DFT results

We ran LDA on In3Lu6PN2 (C2/m) and found that its density of states within about 0.4 eV of the Fermi energy is 0.424 states/eV per atom.
When RuC2 (Immm) is calculated with r2SCAN, the density of states within about 0.4 eV of the Fermi energy is 0.261 states/eV per atom and the maximum phonon frequency at Γ (simulation cell) is 1400 cm⁻¹.
When Zn4AuCuLa2Ge2 (Amm2) is calculated with WC, the density of states within about 0.4 eV of the Fermi energy is 0.400 states/eV per atom.
When Nb3CrC4 (Pm-3m) is calculated with PBEsol, the density of states within about 0.4 eV of the Fermi energy is 0.421 states/eV per atom, the spin polarization P close to the Fermi level is 14.71 %, the isotropic shear modulus μ (Hill approximation) is 201.0 GPa, the polycrystalline Young's modulus (Hill) is 494.2 GPa, the maximum phonon frequency at Γ (simulation cell) is 630.1 cm⁻¹ and the highest spin moment of any atom is 1.906 μ_B.
When VSe2 (R-3m) is calculated with rVV10, the density of states within about 0.4 eV of the Fermi energy is 0.688 states/eV per atom, the spin polarization P close to the Fermi level is 23.17 % and the highest spin moment of any atom is 0.809 μ_B.
When In2AuAgZr8 (C2/m) ((001) in-plane biaxial strain of +1%) is calculated with HISS+SOC, the density of states within about 0.4 eV of the Fermi energy is 0.721 states/eV per atom and the ⟨σ∥⟩ (tension positive) is -0.159 GPa.
When InGaSb2P4 (Amm2) is calculated with LAK, the density of states within about 0.4 eV of the Fermi energy is 0.237 states/eV per atom.
When NiCo7Ti4 (P2/m) (at 10 GPa) is calculated with PBEsol, the density of states within about 0.4 eV of the Fermi energy is 1.309 states/eV per atom.
When ordered AuPSe1.5S0.5 (Cm) is calculated with MS-B86bl, the density of states within about 0.4 eV of the Fermi energy is 0.136 states/eV per atom.
We ran HSE06 on ordered LaCo2Sb0.5As1.5 (Amm2) (remark: doubtful: the cell isn't fully relaxed) and found that its density of states within about 0.4 eV of the Fermi energy is 0.331 states/eV per atom, its spin polarization P close to the Fermi level is -2.99 %, its highest spin moment of any atom is 1.855 μ_B and its mixing enthalpy with respect to I4/mmm LaCo2As2 and I4/mmm LaCo2Sb2 is -5.170 meV/atom.
We ran HISS on InAgCu (Cc) and found that its density of states within about 0.4 eV of the Fermi energy is 0.163 states/eV per atom and its maximum phonon frequency at Γ (simulation cell) is 204.5 cm⁻¹.
We ran HSE06 on Sn3Cd5Se8 (R-3m) ((0001) in-plane biaxial strain of +1.5%) and found that its density of states within about 0.4 eV of the Fermi energy is 0.121 states/eV per atom, its strain energy per atom is 3.213 meV/atom and its ⟨σ∥⟩ (tension positive) is 1.376 GPa.
When Al4CuRh (P4/mcc) is calculated with HSE06, the density of states within about 0.4 eV of the Fermi energy is 0.316 states/eV per atom.
We ran optB88-vdW on PtMn (P4/mmm) (+1.5% biaxial strain in the (110) plane) and found that its density of states within about 0.4 eV of the Fermi energy is 0.584 states/eV per atom, its highest spin moment of any atom is 3.568 μ_B, its strain energy per atom is 5.155 meV/atom and its ⟨σ∥⟩ (tension positive) is 3.696 GPa. As measured, unstrained PtMn (P4/mmm) has an ordered moment of 4.3 μB (powder, for Mn, 295 K, neutron diffraction).
We ran PBEsol on WVZr2 (R-3m) and found that its density of states within about 0.4 eV of the Fermi energy is 1.391 states/eV per atom, its isotropic shear modulus μ (Hill approximation) is 39.78 GPa, its polycrystalline Young's modulus (Hill) is 109.2 GPa, its elastic constant C11 is 197.9 GPa, its elastic constant C12 is 115.8 GPa and its elastic constant C13 is 115.5 GPa.
When AgNa2PoF (P4/mmm) is calculated with HSE06, the density of states within about 0.4 eV of the Fermi energy is 0.043 states/eV per atom.